First-principles data

| Crystal | Space group | System | lab value | Theory | Remark | Result |
|---|---|---|---|---|---|---|
| tetragonal TiMgO$_3$ | P4mm | - | TiMgO3 (geikielite, R-3): band gap = 3.7 eV | HSE | - | theoretical lowest direct band-gap energy E$_{dir}$ 5.015 eV |
| trigonal MoSnS$_4$ | P3m1 | - | - | rSCAN | - | DOS near E$_F$ (about ±0.2 eV) 0.232 states/eV per atom |
| monoclinic Ni$_3$PtCo$_2$Fe$_6$ | Pm | +2.4% isotropic strain within the (001) plane | - | GGA-PBEsol | - | DOS near E$_F$ (about ±0.4 eV) 0.967 states/eV per atom; spin polarization near the Fermi level -46.02 %; largest single-site spin moment (m$_{max}$) 2.739 μB |
| trigonal TiO$_2$ | P3$_2$21 | at the lattice parameters of GeO$_2$ | - | PET-OMAD-S+D3(BJ) (machine-learned potential) | - | lowest zone-center optical phonon frequency (negative if imaginary) 130.6 cm-1 |
| GaSnSbTe$_4$ | - | 2D sheet | - | LDA | - | mean NN distance 2.918 Å; thickness between the outermost atoms 10.55 Å; a 4.153 Å; mean bond length between the Ga site and its 6 nearest neighbours 2.870 Å |
| monoclinic Sc$_3$InO$_6$ | Cm | - | - | r2SCAN0 | - | theoretical VBM–CBM gap 6.22 eV |
| orthorhombic MnTiB | Fmmm | - | - | GGA-PBEsol | - | formation energy from the elements -0.50 eV per atom |
| CdFe2O4 | I41/amd | -1% biaxial strain in the (001) plane | unstrained CdFe2O4 (spinel, Fd-3m): density = 5.76 g/cm³ (X-ray density) | GGA-PBEsol | - | a 5.965 Å; length of lattice vector c 9.052 Å; ρ 5.941 g/cm3; mean NN distance 2.007 Å; shortest Fe nearest-neighbour distance 1.983 Å; longest center-to-vertex distance in the Fe coordination polyhedron 2.076 Å |
| MgCdZn2O4 | Pm | - | - | SCAN | - | theoretical VBM–CBM gap 1.19 eV |
| AlGaMnTe$_4$ | - | 2D sheet | - | GGA-PBEsol | doubtful | vacuum work function 4.04 eV |
| hexagonal TaN | P6$_3$/mmc | at the lattice parameters of MoN | unstrained TaN (ε, hexagonal, P-62m): band gap = 0 eV (a metal, no gap) | WC | - | theoretical VBM–CBM gap 0.00 eV |
| Al6Te7 | P21/m | - | - | HSE | - | theoretical VBM–CBM gap 0.00 eV |
| orthorhombic NbTaV$_2$O$_8$ | Imm2 | ferromagnetic (001) planes stacked antiferromagnetically | - | GGA-PBEsol | - | ρ 6.439 g/cm3; mean NN distance 1.947 Å |
| tetragonal Cu$_3$Ba$_2$LuO$_6$ | P4/mmm | - | volume = 14.55 Å³/atom (diffraction) | PET-OMat-S (machine-learned potential) | - | V/N 15.0 Å³/atom |
| tetragonal ZrGeO$_4$ | I$\bar{4}$m2 | - | - | GGA-PBEsol | - | Voigt–Reuss–Hill shear modulus 54.60 GPa; aggregate Young's modulus Y (VRH) 148.8 GPa; C11 307.4 GPa; C12 100.1 GPa; C13 136.7 GPa |
| Th3Al2 | P4/mbm | -1.5% biaxial strain in the (001) plane | - | r²SCAN | without LO-TO splitting | highest optical phonon frequency at Γ 319 cm-1 |
| monoclinic SiGeO$_4$ | P2$_1$ | - | - | GGA-PBE | - | V/N 16.1 Å³/atom |
| orthorhombic TiZrHfN$_3$ | Imm2 | -0.8% isotropic strain within the (001) plane | - | GGA-PBE | - | a 3.141 Å; unit cell dimension b 4.444 Å; length of lattice vector c 9.556 Å; ρ 8.954 g/cm3; mean NN distance 2.205 Å; shortest Ti nearest-neighbour distance 2.203 Å |
| zinc-blende InP | F-43m | +0.5% biaxial strain in the (001) plane | unstrained InP (zinc blende (B3), F-43m): highest zone-centre phonon = 306.9 cm⁻¹ (confocal micro-Raman) | GGA-PBE | without LO-TO splitting | highest optical phonon frequency at Γ 282 cm-1 |
| In5Al2As5Sb2 | R3m | - | - | PET-OMat-S (machine-learned potential) | - | V/N 29.7 Å³/atom |
| monoclinic Ni$_2$Co$_2$GeSi$_3$ | Pm | -1.5% isotropic strain within the (100) plane | - | GGA-PBEsol | - | a 5.299 Å; unit cell dimension b 3.107 Å; length of lattice vector c 5.701 Å; ρ 6.937 g/cm3; mean NN distance 2.265 Å; shortest Si nearest-neighbour distance 2.234 Å |
| orthorhombic Hf$_2$FeNaO$_6$ | Amm2 | - | - | HSE | not the ground state | magnetic moment per atom 0.50 μ_B/atom |
| tetragonal Ge$_4$Se$_3$Te | P4mm | - | - | r²SCAN | - | orientationally averaged effective hole mass (harmonic average) 0.086 m₀ |
| tetragonal VLaO$_4$ | I4$_1$/amd | -1% isotropic strain within the (100) plane | unstrained VLaO4 (monoclinic monazite, P21/c): band gap = 3.5 eV (powder) | GGA-PBE | - | theoretical VBM–CBM gap 3.01 eV |
| Bi$_2$S$_3$ | - | 2D sheet | - | GGA-PBEsol | - | theoretical VBM–CBM gap 1.03 eV |
| monoclinic GaCo$_2$La$_2$B$_2$ | C2/c | - | - | GGA-PBE | - | magnetic moment per atom 0.00 μ_B/atom |
| zinc-blende CdTe | F$\bar{4}$3m | - | - | LDA | - | total energy per atom referenced to the wurtzite (B4) structure -2.41 meV per atom |
| cubic W | Im$\bar{3}$m | - | shear modulus = 160.6 GPa (bcc), Young's modulus = 410 GPa (wire), C11 = 521 GPa (single crystal), C12 = 205 GPa (cubic, single crystal, 298 K, adiabatic) | rev-vdW-DF2 | - | DOS near E$_F$ (about ±0.2 eV) 0.467 states/eV per atom; mean magnitude of the group velocity on the Fermi surface 8.166 10⁵ m/s; Voigt–Reuss–Hill shear modulus 154.6 GPa; aggregate Young's modulus Y (VRH) 398.0 GPa; C11 532.5 GPa; C12 201.2 GPa |
| monoclinic MoPAs | Cm | ε_[100] = +1.6%, uniaxial | - | SevenNet-0 (machine-learned potential) | - | strain-induced change in total energy 1.466 meV per atom; uniaxial stress (tension positive) 1.798 GPa |
| hexagonal WNbS$_2$Te$_2$ | P$\bar{6}$m2 | - | - | LDA | - | DOS near E$_F$ (about ±0.2 eV) 0.655 states/eV per atom |
| tetragonal AlGa$_3$ | I4/mmm | external pressure of 8 GPa | - | GGA-PBEsol | - | DOS near E$_F$ (about ±0.2 eV) 0.396 states/eV per atom; mean magnitude of the group velocity on the Fermi surface 14.65 10⁵ m/s |
| L12 AgPt$_3$ | - | +1% isotropic strain within the (110) plane | - | GGA-PBEsol | doubtful | mean magnitude of the group velocity on the Fermi surface 3.978 10⁵ m/s |